Sr2AuBi (space group Fm-3m) / HSE06 / highest vibration at Γ, without the longitudinal shift, in HSE06 115 cm⁻¹ / strength of the strongest infrared line in HSE06 767 km/mol per formula unit / strength per volume of all the infrared lines in HSE06 6.07 km/mol per Å³ / share of the strongest infrared line in the strength of all, in HSE06 99 % / frequency of the strongest infrared line in HSE06 96 cm⁻¹
BaGdO₂ (space group R3̄m) / HSE06 / highest vibration at Γ, without the longitudinal shift, in HSE06 394 cm⁻¹
Zr3SnO8 (space group I-42m) / HSE06 / highest vibration at Γ, without the longitudinal shift, in HSE06 732 cm⁻¹ / strength of the strongest infrared line in HSE06 3383 km/mol per formula unit / strength per volume of all the infrared lines in HSE06 97.58 km/mol per Å³ / share of the strongest infrared line in the strength of all, in HSE06 26 %
SrSn₃S₄ (space group Pm) / HSE06 / highest vibration at Γ, without the longitudinal shift, in HSE06 301 cm⁻¹ / scattering efficiency of the strongest Raman line above 50 cm⁻¹ in HSE06 11977.1 10⁻⁹ per cm and steradian / scattering efficiency of all the Raman lines above 50 cm⁻¹, longitudinal ones aside, in HSE06 44224.8 10⁻⁹ per cm and steradian / share of the strongest Raman line in the spectrum's area, in HSE06 27 % / frequency of the strongest Raman line in HSE06 170 cm⁻¹
CuV(PO₄)₂ (space group P2₁/m) / HSE06 / highest vibration at Γ, without the longitudinal shift, in HSE06 1258 cm⁻¹ / strength of the strongest infrared line in HSE06 2440 km/mol per formula unit / strength per volume of all the infrared lines in HSE06 93.50 km/mol per Å³ / share of the strongest infrared line in the strength of all, in HSE06 19 % / frequency of the strongest infrared line in HSE06 852 cm⁻¹
pyrochlore Mn₂In₂O₇ / HSE06 / highest vibration at Γ, without the longitudinal shift, in HSE06 779 cm⁻¹ / scattering efficiency of the strongest Raman line above 50 cm⁻¹ in HSE06 376.9 10⁻⁹ per cm and steradian / scattering efficiency of all the Raman lines above 50 cm⁻¹, longitudinal ones aside, in HSE06 935.0 10⁻⁹ per cm and steradian / share of the strongest Raman line in the spectrum's area, in HSE06 40 %
NiO (space group Fm3̄m) / HSE06 / highest vibration at Γ, without the longitudinal shift, in HSE06 382 cm⁻¹ / scattering efficiency of the strongest Raman line above 50 cm⁻¹ in HSE06 0.0 10⁻⁹ per cm and steradian / scattering efficiency of all the Raman lines above 50 cm⁻¹, longitudinal ones aside, in HSE06 0.0 10⁻⁹ per cm and steradian; vs experiment: highest zone-centre phonon = 399 cm⁻¹ (at room temperature, by infrared reflectivity, on a single crystal)
triclinic NiV₂O₆ / HSE06 / highest vibration at Γ, without the longitudinal shift, in HSE06 1063 cm⁻¹ / scattering efficiency of the strongest Raman line above 50 cm⁻¹ in HSE06 717.1 10⁻⁹ per cm and steradian / scattering efficiency of all the Raman lines above 50 cm⁻¹, longitudinal ones aside, in HSE06 3618.3 10⁻⁹ per cm and steradian / share of the strongest Raman line in the spectrum's area, in HSE06 20 %
CaCu₂O₄ (space group I4₁/a) / HSE06 / highest vibration at Γ, without the longitudinal shift, in HSE06 691 cm⁻¹ / strength of the strongest infrared line in HSE06 1193 km/mol per formula unit / strength per volume of all the infrared lines in HSE06 44.14 km/mol per Å³ / share of the strongest infrared line in the strength of all, in HSE06 35 % / frequency of the strongest infrared line in HSE06 673 cm⁻¹
Mn₃O₂F₄ (space group P4₂/mnm) / HSE06 / highest vibration at Γ, without the longitudinal shift, in HSE06 715 cm⁻¹ / strength of the strongest infrared line in HSE06 780 km/mol per formula unit / strength per volume of all the infrared lines in HSE06 33.26 km/mol per Å³ / share of the strongest infrared line in the strength of all, in HSE06 22 %
2H-AgCoO₂ (space group P6₃/mmc) / HSE06 / highest vibration at Γ, without the longitudinal shift, in HSE06 713 cm⁻¹ / scattering efficiency of the strongest Raman line above 50 cm⁻¹ in HSE06 208.8 10⁻⁹ per cm and steradian / scattering efficiency of all the Raman lines above 50 cm⁻¹, longitudinal ones aside, in HSE06 338.2 10⁻⁹ per cm and steradian / share of the strongest Raman line in the spectrum's area, in HSE06 62 % / frequency of the strongest Raman line in HSE06 517 cm⁻¹
Sn2P2S6 (space group R-3) / HSE06+D3 / highest vibration at Γ, without the longitudinal shift, in HSE06 590 cm⁻¹ / share of the strongest infrared line in the strength of all, in HSE06 55 % / strength of the strongest infrared line in HSE06 1372 km/mol per formula unit / strength per volume of all the infrared lines in HSE06 21.87 km/mol per Å³ / frequency of the strongest infrared line in HSE06 583 cm⁻¹
Ga₃AlSb₄ (space group P4̄3m) / HSE06 / highest vibration at Γ, without the longitudinal shift, in HSE06 320 cm⁻¹ / strength of the strongest infrared line in HSE06 615 km/mol per formula unit / strength per volume of all the infrared lines in HSE06 4.51 km/mol per Å³ / share of the strongest infrared line in the strength of all, in HSE06 59 % / frequency of the strongest infrared line in HSE06 219 cm⁻¹
CaAu₂S₂ (space group I4₁/amd) / HSE06 / highest vibration at Γ, without the longitudinal shift, in HSE06 374 cm⁻¹ / scattering efficiency of the strongest Raman line above 50 cm⁻¹ in HSE06 361.3 10⁻⁹ per cm and steradian / scattering efficiency of all the Raman lines above 50 cm⁻¹, longitudinal ones aside, in HSE06 842.4 10⁻⁹ per cm and steradian / share of the strongest Raman line in the spectrum's area, in HSE06 43 %
Sr2MnSi2O7 (space group P-421m) / HSE06 / highest vibration at Γ, without the longitudinal shift, in HSE06 1015 cm⁻¹ / strength of the strongest infrared line in HSE06 1521 km/mol per formula unit / strength per volume of all the infrared lines in HSE06 40.55 km/mol per Å³ / share of the strongest infrared line in the strength of all, in HSE06 22 %
tenorite (CuO) / HSE06 / highest vibration at Γ, without the longitudinal shift, in HSE06 680 cm⁻¹ / strength of the strongest infrared line in HSE06 364 km/mol per formula unit / strength per volume of all the infrared lines in HSE06 38.99 km/mol per Å³ / share of the strongest infrared line in the strength of all, in HSE06 43 % / frequency of the strongest infrared line in HSE06 541 cm⁻¹; vs experiment: highest zone-centre phonon = 625 cm⁻¹ (monoclinic (tenorite), powder, 300 K, Raman spectroscopy)